We ran PET-MAD-S 1.6 (machine-learned potential) on Ta2Zr2GeSi [P4mm] (on the lattice of Ta2V2GeSi) (remark: without LO-TO splitting) and found that its highest optical phonon frequency at Γ is 490 1/cm.
We ran PBEsol on K<sub>2</sub>H<sub>2</sub>S [I4/mmm] and found that its cell volume per atom is 19.6 Å³ per atom.
When the silver copper indium sulfide AgCuIn<sub>2</sub>S<sub>4</sub> [I-42m] is calculated with HSE06, the conduction-band effective mass is 0.14 m_e.
We ran PBEsol on strontium hafnate (SrHfO<sub>3</sub>) [Cmcm] and found that its calculated smallest direct gap is 4.005 eV. Experimentally, SrHfO3 (Pnma) has a band gap of 6.1 eV (film, spectroscopic ellipsometry).
We ran PBEsol on ScSb3S6 [R-3] and found that its ε<sub>s</sub> is 30.4.
We ran PBEsol on CuPdAg4 [C2/m] and found that its average DOS within approximately ±0.2 eV of the Fermi level is 0.306 states/eV per atom, its shear modulus (VRH average) is 37.67 GPa, its modulus of elasticity (Hill average) is 103.5 GPa, its ν<sub>VRH</sub> is 0.374, its v<sub>L</sub> (polycrystal) is 4.169 km s⁻¹ and its shear sound speed (polycrystalline) is 1.869 km s⁻¹.
We ran GAM on TiCuAl2 [Imm2] (on the lattice of CoCuAl2) (remark: doubtful: it relaxed to a cell whose proportions differ from the given one's by over 8%) and found that its average DOS within approximately ±0.2 eV of the Fermi level is 0.786 states/eV per atom, its mean magnitude of the group velocity on the Fermi surface is 3.695 10⁵ m/s, its directionally averaged bare plasma frequency is 5.232 eV and its directionally averaged resistivity–mean free path product is 7.715 10⁻¹⁶ Ω m².
When the zirconium tantalum silicide Zr<sub>2</sub>TaSi<sub>2</sub> [P4/mbm] is calculated with PBEsol, the cell volume per atom is 17.2 Å³ per atom.
We ran BEEF-vdW on CuAl2-type Ta2Ni [I4/mcm] (+3% biaxial strain in the (001) plane) and found that its average DOS within approximately ±0.2 eV of the Fermi level is 1.000 states/eV per atom, its E(ε) − E(0) is 33.16 meV atom⁻¹ and its half-trace of the in-plane stress tensor (compression negative) is 10.71 GPa.
We ran MACE-MPA-0 (machine-learned potential) on ordered Mg<sub>0.25</sub>Zn<sub>0.75</sub>S<sub>0.5</sub>Se<sub>0.5</sub> [R3m] and found that its cell volume per atom is 22.8 Å³ per atom.
When ordered InP<sub>0.5</sub>As<sub>0.5</sub> [P3m1] is calculated with r2SCAN, the cell volume per atom is 27.1 Å³ per atom.
We ran LDA on Mg<sub>3</sub>Hg<sub>3</sub>Se<sub>5</sub>Te [P3m1] and found that its ΔH<sub>f</sub> is -0.64 eV/atom.
When Rb2H2Te [C2/c] is calculated with r²SCAN+D3(BJ)-ATM, the lowest zone-centre optic mode frequency (negative when imaginary) is -49.97 1/cm, the mean high-frequency relative permittivity is 3.298 and the directionally averaged long-wavelength refractive index is 1.816.
When the magnesium cadmium palladium silicide MgCdPd<sub>3</sub>Si [R3m] is calculated with PET-MAD-S 1.6 (machine-learned potential), the highest Γ-point phonon frequency of the simulation cell is 413.9 1/cm.
When In4N2PSb [P3m1] (-3% biaxial strain in the (0001) plane) is calculated with GAM (remark: without LO-TO splitting), the highest optical phonon frequency at Γ is 466 1/cm.
When the gallium aluminum phosphide GaAl<sub>2</sub>P<sub>3</sub> [P3m1] is calculated with GLLB-SC, the calculated bandgap energy is 2.68 eV.
We ran r2SCAN on the hafnium nitride Hf<sub>4</sub>N [Pm-3m] and found that its mass density is 13.38 g/cm³, its avg. NN distance r<sub>NN</sub> is 2.430 Å, its a-axis length is 4.487 Å and its avg. 1NN shell distance (Hf site) is 2.863 Å.
When TaV3S4Se4 [P3m1] is calculated with r²SCAN+D3(BJ) (remark: doubtful; without LO-TO splitting), the highest optical phonon frequency at Γ is 412 1/cm.
When the potassium copper chloride KCuCl<sub>2</sub> [R-3m] (under biaxial strain of +2% in the (0001) plane) is calculated with B1WC, the calculated smallest direct gap is 4.971 eV.
When MgLa2N2 [I4/mmm] is calculated with r²SCAN+D3(BJ), the average DOS within approximately ±0.2 eV of the Fermi level is 0.343 states/eV per atom.
When the Y-Pd-Ag-Ga compound YPd<sub>2</sub>AgGa<sub>2</sub> [P-3m1] is calculated with optB88-vdW, the average DOS within approximately ±0.2 eV of the Fermi level is 0.436 states/eV per atom.
We ran PBEsol on the zirconium palladium silicide Zr<sub>2</sub>PdSi<sub>2</sub> [Immm] and found that its lowest zone-centre optic mode frequency (negative when imaginary) is 138.2 1/cm.
We ran PET-OMat-S (machine-learned potential) on Ba2Mg2Bi2O [P63/mmc] (remark: without LO-TO splitting) and found that its highest optical phonon frequency at Γ is 608 1/cm.
When the palladium selenide Pd<sub>4</sub>Se [P-42<sub>1</sub>c] (under biaxial strain of -3% in the (001) plane) is calculated with PET-OMat-S (machine-learned potential), the lowest zone-centre optic mode frequency (negative when imaginary) is 63.58 1/cm.
When CaCuF6 [R-3] (-0.8% biaxial strain in the (0001) plane) is calculated with r2SCAN, the cell volume per atom is 12.8 Å³ per atom.
When RaSrSTe [R3m] (ε_[0001] = +3%, uniaxial) is calculated with PBEsol, the lowest zone-centre optic mode frequency (negative when imaginary) is 64.63 1/cm, the mean high-frequency relative permittivity is 5.689, the directionally averaged long-wavelength refractive index is 2.385 and the birefringence (n<sub>e</sub> − n<sub>o</sub>) is 0.014.
When Nb<sub>4</sub>VCrC<sub>2</sub>N<sub>4</sub> [Cm] (+3% equibiaxial strain in (100), other strain components zero) is calculated with HSE06, the average DOS within approximately ±0.4 eV of the Fermi level is 0.266 states/eV per atom, the E(ε) − E(0) is 45.01 meV atom⁻¹ and the half-trace of the in-plane stress tensor (compression negative) is 22.36 GPa.
When PN<sub>2</sub>Cl<sub>5</sub> [P1] is calculated with HSE06+D3(BJ), the ΔH<sub>f</sub> is -0.55 eV/atom.
When the Mg-Ir-Ru-In compound Mg<sub>3</sub>Ir<sub>2</sub>RuIn<sub>3</sub> [P-62m] is calculated with MS-PBEl, the average DOS within approximately ±0.2 eV of the Fermi level is 0.678 states/eV per atom.
We ran HSE06 on the Mn-Pb compound MnPb [P2<sub>1</sub>3] and found that its magnetization M is 2.14 Bohr magnetons per atom.
We ran r2SCAN on the Sr-La-Y-Ag compound SrLaYAg [P4mm] and found that its cell volume per atom is 33.8 Å³ per atom.
When AlB2-type VB2 [P6/mmm] (+3% uniaxial strain along [0001]) is calculated with LDA, the average DOS within approximately ±0.2 eV of the Fermi level is 0.428 states/eV per atom, the mean magnitude of the group velocity on the Fermi surface is 4.767 10⁵ m/s, the E(ε) − E(0) is 9.846 meV atom⁻¹ and the σ<sub>uniaxial</sub> (tensile > 0) is 13.93 GPa.